{"formula": "hexagonal close-packed La", "xc": "WC", "density of states within about 0.2 eV of the Fermi level [states/eV per atom]": 1.834, "mean Fermi velocity [10⁵ m/s]": 3.668}
{"formula": "TiGeO4", "sg": "P2_1/c, monoclinic", "xc": "HSEsol", "calculated smallest direct gap [eV]": 3.026}
{"formula": "Ge3C", "sg": "P-4m2, tetragonal", "xc": "PBEsol", "density of states within about 0.2 eV of the Fermi level [states/eV per atom]": 0.110}
{"formula": "Y2ZnO4", "sg": "R3m, rhombohedral", "case": "(11-20) biaxial strain, ε = -3%", "xc": "revPBE", "mean electron effective mass [electron masses]": 0.42}
{"formula": "V2GeO4F2", "sg": "Pnma, orthorhombic", "case": "(100) biaxial strain, ε = +1%", "xc": "HSE06", "net magnetic moment [μB per atom]": 0.44}
{"formula": "Hf2TiN3", "sg": "C2/m, monoclinic", "case": "chemically ordered, C2/m", "xc": "WC", "remark": "doubtful: it includes the strain energy of another functional's geometry", "energy relative to the Immm order [meV/atom]": 1.352}
{"formula": "tetrataenite (FeNi)", "case": "uniaxial [110] strain of -3%, laterally clamped", "xc": "PBEsol", "remark": "without LO-TO splitting", "highest zone-center phonon frequency [cm⁻¹]": 316}
{"formula": "ZrGeO4", "sg": "Pmma, orthorhombic", "xc": "TPSS", "remark": "doubtful: it includes the strain energy of another functional's geometry", "formation energy [eV per atom]": -2.49}
{"formula": "Hf2GeSiO8", "sg": "I-4, tetragonal", "case": "biaxially strained by +1.6% in the (001) plane, cell otherwise fixed", "xc": "HSE06@PBE", "calculated smallest direct gap [eV]": 6.421}
{"formula": "MoFeB2", "sg": "Pmc21", "xc": "WC", "density of states within about 0.2 eV of the Fermi level [states/eV per atom]": 0.628, "spin polarisation near the Fermi level [%]": -38.79, "largest spin moment on one atom [μB]": 1.356}
{"formula": "KLaTi2O6", "sg": "I-42m, tetragonal", "xc": "PBE", "formation energy [eV per atom]": -2.98}
{"formula": "InS", "case": "two-dimensional crystal, biaxially strained in plane by -0.75%", "xc": "MS2", "electron affinity [eV]": 4.17}
{"formula": "Sr2OBr2", "sg": "Cmmm, orthorhombic", "xc": "PBEsol", "formation energy [eV per atom]": -2.37}
{"formula": "α-quartz GeO2", "sg": "P3121", "xc": "MACE-MPA-0 (machine-learned potential)", "lowest optical phonon at the zone centre (negative if imaginary) [cm⁻¹]": 103.6}
{"formula": "MgB", "sg": "P6_3/mmc, hexagonal", "xc": "PBEsol", "volume [Å³ per atom]": 13.1}
{"formula": "W2MoC2Si", "sg": "Amm2, orthorhombic", "case": "sheared by +6.75% between the [001] and [010] axes", "xc": "LDA", "calculated band gap [eV]": 0.00}
{"formula": "CsCl-type TiCu", "xc": "r2SCAN", "mean Fermi velocity [10⁵ m/s]": 3.789, "largest spin moment on one atom [μB]": 0.590}
{"formula": "BiP", "sg": "F-43m, cubic", "xc": "r2SCAN", "formation energy [eV per atom]": 0.42}
{"formula": "SrCa2V2O7", "sg": "Cmcm, orthorhombic", "xc": "r2SCAN", "largest spin moment on one atom [μB]": 0.890}
{"formula": "PbGeCTe", "case": "two-dimensional crystal, biaxially strained in plane by -2%", "xc": "PBE", "remark": "doubtful", "density of states within about 0.2 eV of the Fermi level [states/eV per atom]": 0.233}
{"formula": "Na2CuInP2", "sg": "P-4m2, tetragonal", "xc": "PET-OMAD-S (machine-learned potential)", "lowest optical phonon at the zone centre (negative if imaginary) [cm⁻¹]": 74.83}
{"formula": "GaSb", "sg": "P4/mmm, tetragonal", "xc": "r2SCAN", "volume [Å³ per atom]": 25.3}
{"formula": "CdGa2GeO6", "sg": "P-3m1, trigonal", "xc": "PBE+D3(BJ)", "volume [Å³ per atom]": 12.0}
{"formula": "HgBr", "sg": "I4/mmm", "case": "+2.25% shear strain between [110] and [001]", "xc": "PET-OMAD-S+D3(BJ) (machine-learned potential)", "energy relative to the unstrained cell [meV/atom]": 0.418, "shear stress [GPa]": 0.217}
{"formula": "KBiF4", "sg": "R-3m, rhombohedral", "xc": "r2SCAN", "formation energy [eV per atom]": -2.78}
{"formula": "NbMoN2", "sg": "P-3m1, trigonal", "case": "(0001) biaxial strain, ε = -2%", "xc": "PBE", "density of states within about 0.2 eV of the Fermi level [states/eV per atom]": 0.388, "mean Fermi velocity [10⁵ m/s]": 6.135}
{"formula": "AlInGa2O6", "sg": "R3", "xc": "PBE", "density [g/cm³]": 6.009, "mean distance to the nearest neighbour [Å]": 1.953, "lattice constant a [Å]": 5.143, "lattice constant c [Å]": 13.65, "mean distance from the Al site to its 6 nearest neighbours [Å]": 1.962}
{"formula": "MgCu2", "sg": "Fd-3m, cubic", "xc": "PBEsol", "remark": "without LO-TO splitting", "highest zone-center phonon frequency [cm⁻¹]": 314}
{"formula": "PbSiGe2", "sg": "R3m", "xc": "r2SCAN", "density of states within about 0.4 eV of the Fermi level [states/eV per atom]": 0.132}
{"formula": "Al3P2As", "sg": "Imm2, orthorhombic", "case": "(001) biaxial strain, ε = +1.6%", "xc": "LDA", "remark": "without LO-TO splitting", "highest zone-center phonon frequency [cm⁻¹]": 428}
{"formula": "GaAl2N3", "sg": "P6_3mc, hexagonal", "experimental value": "GaAl2N3 (alloy, P63mc): refractive index = 2.174 (film, in the basal plane, prism coupling at 632.8 nm)", "xc": "PBEsol", "lowest optical phonon at the zone centre (negative if imaginary) [cm⁻¹]": 88.25, "mean electronic relative permittivity": 4.965, "long-wavelength refractive index (mean over directions)": 2.228, "birefringence (extraordinary less ordinary index)": 0.043}
{"formula": "Lu4PN3", "sg": "Pm-3m", "xc": "PET-MAD-S 1.6 (machine-learned potential)", "longitudinal speed of sound in a polycrystal [km/s]": 5.435, "transverse speed of sound in a polycrystal [km/s]": 3.479, "elastic Debye temperature [K]": 458.7}